{"formula": "Na3InCl6", "sg": "R3", "case": "point defect Mg_Na (site 3 of 3), substituted fraction x = 1/9", "xc": "SCAN", "net spin moment of the cell [μB]": 1, "largest spin moment on one atom [μB]": 0.403}
{"formula": "rhombohedral Bi2Te3", "sg": "R-3m", "case": "two-dimensional structure, layer number N = 1", "xc": "HSE06 hybrid DFT", "computed smallest direct gap [eV]": 1.732, "expt.": "bulk Bi2Te3 (R-3m): smallest direct gap 0.18 eV"}
{"formula": "bixbyite In2O3", "case": "point defect Fe_In (site 1 of 2), substituted fraction x = 1/16", "xc": "r2SCAN meta-GGA", "net spin moment of the cell [μB]": 5, "largest spin moment on one atom [μB]": 4.113}
{"formula": "NbCo2Al3(1 1 0) slab", "sg": "P4/mmm", "case": "4.0 Å thick layer", "xc": "HSE06 hybrid DFT", "work function [eV]": 4.36}
{"formula": "Mo3S5Te", "case": "P substituting for S (site 3 of 5) in a sheet, 1 in 15", "xc": "DFT-LDA", "remark": "doubtful", "ionization potential [eV]": 5.23}
{"formula": "Ti2TaMo3", "case": "(110) film, about 9 Å thick", "xc": "r2SCAN meta-GGA", "work function [eV]": 4.63}
{"formula": "KAt", "sg": "Fm-3m", "case": "point defect v_At×, 32-atom simulation cell", "xc": "DFT-LDA", "remark": "doubtful: the moment doesn't fit the electron count, so bands are partly filled on this k-mesh", "net spin moment of the cell [μB]": 0.750, "largest spin moment on one atom [μB]": 0.005}
{"formula": "Pb6Sn2Se2AsTe5", "sg": "Cm", "case": "near configuration", "xc": "HSE06 hybrid DFT", "computed widest gap near the Fermi level [eV]": 0.354, "computed gap between filled and empty levels [eV]": 0.000}
{"formula": "Mn4CrO8", "sg": "C2/m", "case": "neutral Cr-on-Mn antisite (site 1 of 3), 26-atom cell", "xc": "r2SCAN+rVV10", "remark": "not the ground state", "density of states within about 0.4 eV of the Fermi level [states/eV per atom]": 0.146, "spin polarisation near the Fermi level [%]": -4.54, "net spin moment of the cell [μB]": 34.96, "largest spin moment on one atom [μB]": 4.286}
{"formula": "SrCaSi", "sg": "F-43m", "case": "(110) surface, 12.9 Å film", "xc": "PBEsol+D3(BJ)", "electron affinity [eV]": 2.89}
{"formula": "Pd2TeSe6(11-20) slab", "sg": "P-31m", "case": "13.4 Å thick layer", "xc": "r2SCAN meta-GGA", "electron affinity [eV]": 5.00}
{"formula": "CoNiCuAl", "sg": "F-43m", "xc": "DFT (PBEsol)", "computed band gap [eV]": 0.00}
{"formula": "Ti4Fe5Al(1 1 0) slab", "sg": "P4/mmm", "case": "8.2 Å thick layer", "xc": "DFT (PBEsol)", "surface energy [J/m²]": 2.82}
{"formula": "CaLa2O2", "case": "thin film exposing the (101) face, thickness t ≈ 12 Å (ordered-cell indices)", "xc": "DFT (PBEsol)", "work function [eV]": 2.17}
{"formula": "tetragonal Zn2TiO4", "case": "point defect Fe_Zn (4-fold site), substituted fraction x = 1/8", "xc": "evGW0@r2SCAN", "computed gap between filled and empty levels [eV]": 1.620}
{"formula": "Ca2RhPdSn4", "sg": "Amm2", "case": "point defect Rh_Sn× (next to 5 Ca, 2 Pd, 1 Rh and 4 Sn), 32-atom simulation cell", "xc": "r2SCAN meta-GGA", "density of states within about 0.4 eV of the Fermi level [states/eV per atom]": 0.405}
{"formula": "NbW2Si6", "sg": "I4/mmm", "xc": "r2SCAN meta-GGA", "formation energy [eV per atom]": -0.35}
{"formula": "Sc2AsPO6", "sg": "R3m", "xc": "SOGGA11", "mean electron effective mass [electron masses]": 2.55}
{"formula": "Hf2VS6", "sg": "R-3", "case": "sheet, 2 layers", "xc": "HSE06+D3(BJ)", "remark": "doubtful", "electron affinity [eV]": 5.98}
{"formula": "MgScZr2", "sg": "P4mm", "xc": "MVS", "density of states within about 0.2 eV of the Fermi level [states/eV per atom]": 1.074, "mean Fermi velocity [10⁵ m/s]": 2.121}
{"formula": "CsIO3", "sg": "Pmn2_1", "xc": "DFT-LDA", "computed smallest direct gap [eV]": 3.073, "expt.": "CsIO3 (R3m): band gap 4.2 eV (powder)"}
{"formula": "In2S(10-10) slab", "sg": "P31m", "case": "5.7 Å thick layer", "xc": "r2SCAN meta-GGA", "ionization potential [eV]": 4.08}
{"formula": "LaPtGe3(1 0 0) slab", "sg": "I4mm", "case": "4.5 Å thick layer", "xc": "DFT (PBEsol)", "density of states within about 0.2 eV of the Fermi level [states/eV per atom]": 0.490}
{"formula": "Mg6VCrO8", "sg": "P4/mmm", "case": "neutral Mg vacancy (site 1 of 3), 32-atom cell", "xc": "PBEsol+DMFT", "largest lasting moment of a d shell in the paramagnet [μB]": 2.950, "largest instantaneous moment of a d shell [μB]": 3.053}